[r2SCAN] CsBiO2 (space group C2/c), neutral O vacancy: change of the net moment by a vacancy = 0.00 μB
[r2SCAN+rVV10] NdYTe2 (space group R3m): elongation of the equilibrium shape = 1.03, flatness of the equilibrium shape = 1, mean surface energy of the equilibrium shape = 0.79 J/m², formation energy of a 5 nm particle = -1.441 eV per atom
[r2SCAN] TiWNi6 (space group P4/mmm): largest atomic moment = 0.47 μB, magnetisation = 0.21 T, size of the spin polarisation at Fermi level = 50 %
[a fit to the RPA's screening (on r2SCAN's bands)] Ge2As2Se5 (space group P-3m1): inverse range of the screening = 1.25 Å⁻¹
[r2SCAN+U] Zn4Ni5Te3O18 (space group C2/c), V(O)[0] defect: change of the net moment by a vacancy = 0.00 μB
[r2SCAN] TaW4 (space group R-3m), slab: large: adsorption energy of H2O by r2SCAN = -0.91 eV, adsorption energy of NH3 by r2SCAN = -1.27 eV, adsorption energy of H2O less that of NH3 by r2SCAN = 0.367 eV
[r2SCAN] ZrSi26C27(311) slab (space group F-43m) (remark: may be polar): surface energy = 3.60 J/m2
[HSE06] BaYCl5 (space group C2/c): calculated least direct gap = 5.45 eV, calculated band gap with spin-orbit coupling = 5.39 eV
[r2SCAN] Ge2ON2 (space group Cmc21): formation energy = -0.66 eV/atom
[r2SCAN] BeZnSi2As4 (space group I-4): formation energy = -0.28 eV/atom
[DD-RSH-CAM with spin-orbit coupling] Ag2HgGeSe2S2 (space group C2): calculated band gap = 1.28 eV
[r2SCAN+rVV10] CuCd2GaTe4 (space group I-4): magnetic moment = 0.00 μB/atom
[r2SCAN] Cd15TaO8Te8 (space group P1): magnetic moment = 0.00 μB/atom
[r2SCAN+rVV10] CsCl-type LaMg: magnetic moment = 0.00 μB/atom
[r2SCAN] Cs2SrTa2O7 (space group I4/mmm): magnetic moment = 0.00 μB/atom
[r2SCAN] Ti5Co2Zn4 (space group Pbam): formation energy = -0.31 eV/atom
[r2SCAN] MgPd5Te (space group P4/mmm): magnetic moment = 0.00 μB/atom
[r2SCAN+rVV10] In6Te7(102) slab (space group P2_1/m): work function = 5.04 eV
[HSE06] Hg2TeBr3 (space group P2_1/c): calculated least direct gap = 2.74 eV [expt.: band gap = 2.03 eV (optical absorption edge)]
[HSE06] Y3InO6 (space group R-3): calculated least direct gap = 5.37 eV, calculated band gap with spin-orbit coupling = 5.19 eV [expt.: Y1.5In0.5O3 (alloy, Ia-3): band gap = 4.7 eV (film, UV-vis transmission)]
[the study of doping limits (r2SCAN+rVV10, against HSE06's band edges)] Ca5Sn2As6 (space group Pbam): n-type doping limit below the conduction-band bottom = -0.35 eV, p-type doping limit above the valence-band top = -0.49 eV
[r2SCAN+rVV10] Rb2CuTaS4 (space group Fddd): formation energy = -1.27 eV/atom
[r2SCAN] Sn(PO4)F (space group C2/c): formation energy = -2.29 eV/atom
[r2SCAN] ordered Tl3Mg0.125Zn0.875Cl5(101) slab (space group I-4m2): surface energy = 0.18 J/m2